Experimentally, TiPdGe (P-62m) has a = 6.603, c = 3.7 Å (X-ray diffraction).
Q: What does GGA-PBE give for TiPdGe [P-62m]?
A: The lattice constant a is 6.653 Å, the lattice constant c is 3.724 Å, the density is 7.919 g/cm³, the mean distance to the nearest neighbour is 2.583 Å and the shortest distance between two atoms is 2.498 Å.

Q: What does r2SCAN+rVV10 give for Hf3WAl2C2 [P3m1]?
A: The density of states within about 0.4 eV of the Fermi level is 0.327 states/eV per atom.

Q: What does HSE06@PBE give for a sheet of ordered InSe0.5S0.5 [P-3m1] (1 layer) (remark: doubtful)?
A: The ionization potential is 6.55 eV.

Task: estimate the PET-MAD-S 1.6 (machine-learned potential) result for the neutral V_Sn defect in ordered Sn0.125Ge0.875 [Pmm2] (32-atom cell, Sn-rich).
Answer: defect formation energy 2.30 eV

Task: estimate the GGA-PBEsol result for the Ga_Ge defect (site 1 of 2) in HfZrGe2O8 [I-4] (1 in 4) (remark: doubtful: it includes the strain energy of another functional's geometry).
Answer: substitution energy 1.24 eV

Q: What does GGA-PBEsol give for Ti5MoN6 [C2/m]?
A: The density of states within about 0.4 eV of the Fermi level is 0.438 states/eV per atom.

Q: What does r²SCAN give for the (11-20) facet of TiNb3C2N2 [P-6m2] (6.1 Å film)?
A: The work function is 4.02 eV.

Task: estimate the GGA-PBEsol result for CuPt-ordered GaP0.5As0.5 [R3m].
Answer: volume 21.3 Å³ per atom

Q: What does MACE-MPA-0 (machine-learned potential) give for the (100) facet of SrFePdGe2 [I-4m2] (4.2 Å film)?
A: The surface energy is 1.01 J/m².

Q: What does HSE06@PBE give for a sheet of Sb4S5Se [Cm] (2 layers)?
A: The calculated band gap is 0.68 eV.

Q: What does LDA give for a sheet of NbSnS4 [P2/m] (2 layers)?
A: The density of states within about 0.2 eV of the Fermi level is 0.421 states/eV per atom.

Task: estimate the GGA-PBEsol result for the (110) facet of beta1-NiZn [P4/mmm] (5.7 Å film).
Answer: mean distance to the nearest neighbour 2.433 Å, distance between the film's outermost nuclei 3.928 Å and shortest distance between two atoms 2.381 Å

Q: What does r²SCAN give for Cs2PbCdBr6 [P4/mmm]?
A: The energy of formation is -1.58 eV per atom.

Task: estimate the PW91 result for a (101) film of HfO2 (hafnium dioxide) (about 9 Å thick).
Answer: electron affinity 2.54 eV

Experiment gives CuInSe2 (I-42d) an electron affinity of 4.58 eV.
Q: What does GGA-PBE give for the (11-20) facet of CuInSe2 (copper indium diselenide) [R3m] (6.1 Å film)?
A: The electron affinity is 4.64 eV.

Task: estimate the GGA-PBE result for the Hf_Sc defect (site 1 of 2) in Sc2InN3 [P-3m1] (1 in 12).
Answer: calculated widest gap near the Fermi level 0.478 eV and calculated gap between filled and empty levels 0.000 eV

Task: estimate the PBE+D3(BJ) result for a sheet of TiSSe [R3m] (2 layers).
Answer: cleavage energy 0.54 J/m²

Q: What does r2SCAN+D3(BJ) give for a sheet of HgPSe3 [C2/c] (1 layer)?
A: The cleavage energy is 0.28 J/m².

Q: What does r²SCAN give for the (010) facet of ordered Sb2S1.5Te1.5 [C2/m] (8.1 Å film)?
A: The electron affinity is 4.01 eV.

Task: estimate the MACE-MPA-0+D3(BJ) (machine-learned potential) result for W3MoS6Se2 [Cm].
Answer: bulk modulus 66 GPa

Task: estimate the B3LYP result for Sc2AlInN4 [Pmmm] (remark: doubtful: it includes the strain energy of another functional's geometry).
Answer: energy of mixing from Sc3InN4 and Al3InN4 in the Pmmm structure 45.39 meV/atom

Q: What does MACE-MPA-0+D3(BJ) (machine-learned potential) give for the neutral V_Te defect in WSTe [P-6m2] (24-atom cell, from the pure elements)?
A: The defect formation energy is 1.49 eV.

Q: What does r2SCAN+D3(BJ) give for the neutral V_Te defect (site 5 of 6) in BiSb3Te6 [P1] (30-atom cell, from the pure elements)?
A: The defect formation energy is 1.56 eV.

Measurements on ZrC (Fm-3m) find a volume of 12.98 Å³/atom (298 K, diffraction).
Task: estimate the SevenNet-0 (machine-learned potential) result for rock-salt zirconium monocarbide.
Answer: volume 13.2 Å³ per atom

Task: estimate the PET-OMAD-S (machine-learned potential) result for the (11-20) facet of ordered Ga0.5Al0.5N [P3m1] (4.7 Å film).
Answer: surface energy 2.15 J/m²

Q: What does PBEsol+D3 give for a sheet of Al3GaTe2SeS (remark: doubtful)?
A: The ionization potential is 5.67 eV.

Measurements on AuMnSn (F-43m) find an ordered moment of 3.8 μB (for Mn).
Q: What does r²SCAN give for AuMnSn [F-43m]?
A: The density of states within about 0.4 eV of the Fermi level is 0.291 states/eV per atom, the spin polarisation near the Fermi level is 23.21 % and the largest spin moment on one atom is 4.221 μB.

Task: estimate the LDA (VWN) result for Rh3CoNi2 [R32].
Answer: density of states within about 0.4 eV of the Fermi level 1.433 states/eV per atom, spin polarisation near the Fermi level -15.31 % and largest spin moment on one atom 1.921 μB

Q: What does GGA-PBEsol give for CoNiSi4 [P4/mmm]?
A: The density of states within about 0.4 eV of the Fermi level is 0.192 states/eV per atom.

Task: estimate the LDA result for the neutral As_i defect in ordered AlP0.5As0.5 [R3m] (52-atom cell).
Answer: largest shift of a host atom 1.063 Å

Task: estimate the r²SCAN result for the neutral S_Ni defect in NiS (nickel monosulfide) [P-3m1] (36-atom cell, Ni-rich).
Answer: defect formation energy 4.16 eV

Task: estimate the GGA-PBEsol result for the neutral H_i defect in ScTaB4 [Pmmm] (24-atom cell).
Answer: density of states within about 0.4 eV of the Fermi level 0.139 states/eV per atom